Cs2ZnI4 (space group P21/m) by RS-DDH → calculated band gap 5.2 eV
IrCuS4 (space group P2/m) by PET-MAD-S 1.6 (machine-learned potential) (remark: without LO-TO splitting) → top optical phonon 412 cm-1
S2 Sc3 Se2 (space group C2/m), -1% axial strain in the [010] direction by PET-OMat-S (machine-learned potential) → energy relative to the unstrained cell 0.669 meV/atom, uniaxial stress, positive in tension -0.925 GPa
Nb2Co2GeSi (space group Pmc21), at 16 GPa by r²SCAN → volume 13 Å³/atom
alpha-PbO2-type titanium dioxide by Buckingham (force field) → bulk modulus 226 GPa; vs expt.: bulk modulus 206 GPa (quasi-hydrostatic compression in a laser-heated diamond anvil cell)
Fe1 Nb2 Ta3 (space group Cmmm), spin polarization neglected by HISS (remark: doubtful: it includes the strain energy of another functional's geometry) → energy relative to the ferromagnetic start 689.9 meV per Fe atom
ordered In0.25Ga0.75P0.25Sb0.75 (space group Amm2) by PET-MAD-S 1.6 (machine-learned potential) → energy of formation -0.3 eV/atom
Rh2Al3 (space group Fddd) by LDA → density of states within about 0.2 eV of the Fermi level 0.261 states/eV per atom
Heusler TiRu2Al (space group Fm-3m) by r²SCAN → density 8.297 g/cm³, mean distance to the nearest neighbour 2.621 Å, lattice constant a 6.053 Å, mean distance from the Ru site to its 8 nearest neighbours 2.621 Å
ordered Ge0.5Sn0.25Si0.25O2 (space group Imm2) by r²SCAN → mean electron mass 0.28 m_e
Al5 As2 N2 Sb1 (space group R3m) by PET-OMAD-S (machine-learned potential) → lowest optical phonon at the zone centre (negative if imaginary) 42.59 cm⁻¹
Br2 I2 Li2 Zn1 (space group P1) by HSE06 → calculated band gap 4.5 eV
Br3 C6 F3 (space group C2/c) by rev-vdW-DF2 (remark: doubtful) → hole mass (harmonic mean over directions) 3.163 m_e
Co10 Nb1 W1 (space group P312), under an applied pressure of 1.5 GPa by PBEsol → net moment 0.7 μB/atom
Mg2PbHg9S6Te6 (space group Cm) by LDA (remark: doubtful: it includes the strain energy of another functional's geometry) → energy of formation -0.3 eV/atom
cubic barium zirconate (space group Pm-3m), (110) biaxial strain, ε∥ = -3%, ε⊥ = 0 by r²SCAN → static permittivity 44; vs expt.: unstrained BaZrO3 (Pm-3m): static permittivity 40 (ceramic, at 7 GHz)
Cr2 La3 N6 (space group I4/mmm), opposite spins on successive (100) layers by MS-PBEl (remark: doubtful: it includes the strain energy of another functional's geometry) → energy relative to the ferromagnetic start -2.08 meV per Cr atom
Mg1 O6 Sn2 Sr1 (space group R3) by MACE-MPA-0 (machine-learned potential) → energy of formation -2.3 eV/atom
Cu3 O4 Sr1 (space group P4/mmm) by PBEsol → density of states within about 0.2 eV of the Fermi level 0.333 states/eV per atom, largest spin moment on one atom 0.340 μB
C5H6N2O5 (space group P-1), under an applied pressure of 3 GPa by rVV10 → mean electron mass 3.17 m_e
Ge1 Mg2 O6 Ti1 (space group C2/m), at the lattice parameters of Mg2SnGeO6 by TASK → calculated band gap 3.2 eV
Pt1 Se6 Sn1 Ti1 (space group P-31c) by vdW-DF (remark: doubtful: the gap is so narrow that the bands may be crossed or inverted) → calculated band gap 0.1 eV
C9H9ClO3 (space group P2_1), under an applied pressure of 0.5 GPa by HSE06+D3(BJ) → calculated smallest direct gap 4.286 eV, hole mass (harmonic mean over directions) 2.360 m_e
Mg3 Pd2 Y1 (space group P6/mmm) by r²SCAN → density 5.194 g/cm³, mean distance to the nearest neighbour 2.799 Å, lattice constant a 5.667 Å, lattice constant c 4.307 Å, mean distance from the Pd site to its 6 nearest neighbours 2.704 Å